* Cd6ZnS7 (space group R3m): HSE06 lowest optical-branch frequency at the BZ center (negative for an imaginary mode) 24.43 cm⁻¹
* Ti6AgSb2 (space group P-62m): HSE06 calculated E_gap 0.00 eV
* InMgZr2 (space group Fmmm, no. 69): LDA electronic density of states near the Fermi level (within about 0.4 eV) 0.910 states/eV per atom
* Zr2VMo3N6 (space group P312): LDA average volume per atom 10.2 Å^3/atom
* HfSc3 (space group Immm, no. 71): HSE06 electronic density of states near the Fermi level (within about 0.4 eV) 1.248 states/eV per atom
* BaC2 (space group C2/m, no. 12), on the lattice of CaC2: r2SCAN zero-frequency electronic refractive index (directional average) 2.306
* Al2CuRu (space group Cm, no. 8), on the lattice of NiCuAl2: PBEsol electron-phonon coupling strength λ 0.271, electron mean free path λ (300 K) 9.977 nm
* P4Ru6Y (space group P-6m2, no. 187): r2SCAN heat of formation -0.83 eV atom⁻¹
* GeLi2Se3 (space group Imm2, no. 44), +1% biaxial strain in the (001) plane: HSE06 average volume per atom 23.8 Å^3/atom
* C4HfNb3 (space group Pm-3m, no. 221): SevenNet-0 (machine-learned potential) lowest optical-branch frequency at the BZ center (negative for an imaginary mode) 91.91 cm⁻¹
* Ba3Y (space group Pmm2): HSE06 electronic density of states near the Fermi level (within about 0.2 eV) 1.314 states/eV per atom
* K3NbSe4 (space group I-43m, no. 217): r²SCAN-L heat of formation -1.25 eV atom⁻¹
* In2GaAlSe4 (space group C2): r2SCAN (remark: without LO-TO splitting) highest optical phonon frequency at Γ 362 cm⁻¹
* ordered Sr0.5Ca0.5Hg2 (space group Cm, no. 8): r2SCAN electronic density of states near the Fermi level (within about 0.4 eV) 0.520 states/eV per atom, max. Γ phonon freq. (computed cell) 165.5 cm⁻¹
* Ag2BaSn2 (space group I4/mmm, no. 139): HSE06 lowest optical-branch frequency at the BZ center (negative for an imaginary mode) 26.18 cm⁻¹
* Li4CaN2 (space group I41/amd): PBEsol calculated smallest direct gap 1.573 eV
* Mg2O4Si (space group Fd-3m, no. 227): rigid-ion Morse (force field) average volume per atom 9.7 Å^3/atom; vs lab value: volume = 9.36 Å³/atom (diffraction)
* Ag2GeHgSe3Te (space group Cm, no. 8): HSE12 calculated smallest direct gap 0.769 eV, m_h* (harmonic average over directions) 0.223 m_e
* Ba2CdO3 (space group Immm, no. 71): PBEsol (remark: doubtful) m_h* (harmonic average over directions) 0.966 m_e
* CaCu4In (space group F-43m, no. 216): HSE06 calculated E_gap 0.00 eV
* Al10MnRe (space group Imm2, no. 44): AM05 average volume per atom 14.4 Å^3/atom
* CN4Sn2 (space group Aea2, no. 41), +2.4% uniaxial strain along [001]: r2SCAN static k value 11.1
* Hg4MgSeTe4 (space group Imm2, no. 44), at 1 GPa: PBEsol lowest optical-branch frequency at the BZ center (negative for an imaginary mode) 13.78 cm⁻¹
* As3Ge2PSn2 (space group C2, no. 5): PBEsol heat of formation 0.13 eV atom⁻¹
* CGe4Si3 (space group Pm, no. 6): r²SCAN+SOC calculated E_gap 0.00 eV
* FI2La (space group P63/mmc, no. 194): PBEsol+D3 bulk modulus 32 GPa
* EuGa3La2 (space group P4/mmm, no. 123): PET-OMat-S (machine-learned potential) (remark: without LO-TO splitting) highest optical phonon frequency at Γ 119 cm⁻¹
* antifluorite Mg2Ge (space group Fm-3m): WC (remark: without LO-TO splitting) highest optical phonon frequency at Γ 268 cm⁻¹
* AgO2Sc (space group P63/mmc, no. 194), at 4 GPa: PBEsol average volume per atom 13.2 Å^3/atom
* Ca2O3Ta (space group C2/m, no. 12): r2SCAN (remark: doubtful: a missing or small moment may come from starting with too little spin, or none) electronic density of states near the Fermi level (within about 0.4 eV) 0.209 states/eV per atom
* AuZnZr2 (space group P4/mmm, no. 123): TPSS electronic density of states near the Fermi level (within about 0.2 eV) 0.961 states/eV per atom, Fermi velocity averaged over the Fermi surface 3.422 10⁵ m/s
* SiH3Br (space group Cmc21), at 2 GPa: evGW@r²SCAN calculated E_gap 7.98 eV